Crystal & Space group & Case & measured & Functional & Result \\
\hline
trigonal Ir₂CaO₆ & No. 162 & - & - & DFT (PBEsol) & unit cell dimension a 5.238 Å; c 4.800 Å; calculated density 7.577 g/cc; average nearest-neighbor distance 1.999 Å \\
tetragonal NbTi₃N₄ & No. 139 & - & - & DFT (r2SCAN) & unit cell dimension a 4.287 Å; c 8.551 Å; calculated density 6.182 g/cc; average nearest-neighbor distance 2.121 Å \\
monoclinic PtSBr₂ & No. 11 & - & - & r2SCAN+rVV10 & unit cell dimension a 7.580 Å; b-axis length 3.493 Å; c 7.623 Å; calculated density 6.477 g/cc; average nearest-neighbor distance 2.335 Å; conventional-cell β 100.6 degrees \\
tetragonal lithium tetraiodoaluminate (LiAlI₄) & No. 82 & - & - & DFT (r2SCAN) & unit cell dimension a 6.552 Å; c 11.56 Å; calculated density 3.624 g/cc; average nearest-neighbor distance 2.596 Å; mean Al–neighbor distance (4 nearest neighbors) 2.557 Å \\
ZrSi2C3 & Imm2 & -1.2% biaxial strain in the (100) plane & - & hybrid DFT (HSE06) & unit cell dimension a 3.223 Å; b-axis length 9.789 Å; c 4.501 Å; calculated density 4.290 g/cc; average nearest-neighbor distance 1.911 Å; shortest Zr–neighbor distance in the first coordination shell 2.137 Å \\
monoclinic CdCu₂GeSSe₃ & No. 8 & P = 2 GPa & - & DFT (r2SCAN) & unit cell dimension a 7.987 Å; b-axis length 8.009 Å; c 6.691 Å; calculated density 5.584 g/cc; average nearest-neighbor distance 2.335 Å \\
rock-salt barium oxide & No. 225 & - & a = 5.53 Å (rock salt), density 5.992 g/cm³ (cubic, single crystal, 298 K) & hybrid DFT (HSE06) & unit cell dimension a 5.531 Å; calculated density 6.018 g/cc; average nearest-neighbor distance 2.766 Å; mean Ba–neighbor distance (6 nearest neighbors) 2.766 Å \\
tetragonal ordered Cs₁.₅Rb₀.₅S & No. 115 & P = 1.5 GPa & - & DFT (r2SCAN) & unit cell dimension a 5.559 Å; c 7.857 Å; calculated density 3.750 g/cc; average nearest-neighbor distance 3.394 Å; shortest Cs–neighbor distance in the first coordination shell 3.374 Å; longest center-to-vertex distance in the Cs coordination polyhedron 3.434 Å \\
TiPt2S3Se3 & P3m1 & -1.5% biaxial strain in the (0001) plane & - & r2SCAN+D3(BJ) & unit cell dimension a 3.527 Å; c 17.00 Å; calculated density 6.988 g/cc; average nearest-neighbor distance 2.435 Å; shortest S–neighbor distance in the first coordination shell 2.393 Å; longest center-to-vertex distance in the S coordination polyhedron 2.421 Å \\
tetragonal HgSr₂Ge & No. 139 & - & - & DFT (r2SCAN) & unit cell dimension a 5.534 Å; c 7.752 Å; calculated density 6.274 g/cc; average nearest-neighbor distance 3.378 Å; mean Sr–neighbor distance (8 nearest neighbors) 3.378 Å \\
orthorhombic ordered Cd₀.₅Zn₀.₅Se₀.₅Te₀.₅ & No. 24 & P = 8 GPa & - & hybrid DFT (HSE06) & unit cell dimension a 5.927 Å; b-axis length 5.943 Å; c 11.58 Å; calculated density 6.259 g/cc; average nearest-neighbor distance 2.477 Å \\
monoclinic Co₂FeLa & No. 12 & - & - & DFT (r2SCAN) & unit cell dimension a 7.070 Å; b-axis length 4.082 Å; c 5.612 Å; calculated density 7.059 g/cc; average nearest-neighbor distance 2.505 Å; mean Fe–neighbor distance (6 nearest neighbors) 2.380 Å \\
Cs2NaTaSe4 & I-42m & - & - & DFT (r2SCAN) & unit cell dimension a 8.754 Å; c 7.436 Å; calculated density 4.579 g/cc; average nearest-neighbor distance 2.781 Å; mean nearest-neighbour distance of Se 2.410 Å \\
Bi4As2Se3 & P-3m1 & - & - & HSE06+D3 & unit cell dimension a 4.154 Å; c 16.80 Å; calculated density 8.088 g/cc; average nearest-neighbor distance 2.872 Å; shortest Se–neighbor distance in the first coordination shell 2.832 Å; longest center-to-vertex distance in the Se coordination polyhedron 3.077 Å \\
MnP-type nickel monosilicide & - & +1.5% [010] uniaxial strain & NiSi (Pnma): a = 5.173, b = 3.338, c = 5.605 Å (diffraction, on the paper's own axes); unstrained NiSi (orthorhombic, Pnma): density 5.97 g/cm³ (calculated from X-ray lattice constants) & DFT (r2SCAN) & unit cell dimension a 5.062 Å; b-axis length 3.416 Å; c 5.519 Å; calculated density 6.039 g/cc; average nearest-neighbor distance 2.264 Å; shortest Ni–neighbor distance in the first coordination shell 2.264 Å \\
orthorhombic ordered Mg₀.₅Cd₀.₅S₀.₂₅Te₀.₇₅ & No. 25 & - & - & hybrid DFT (HSE06) & unit cell dimension a 4.487 Å; b-axis length 9.001 Å; c 6.256 Å; calculated density 4.524 g/cc; average nearest-neighbor distance 2.654 Å \\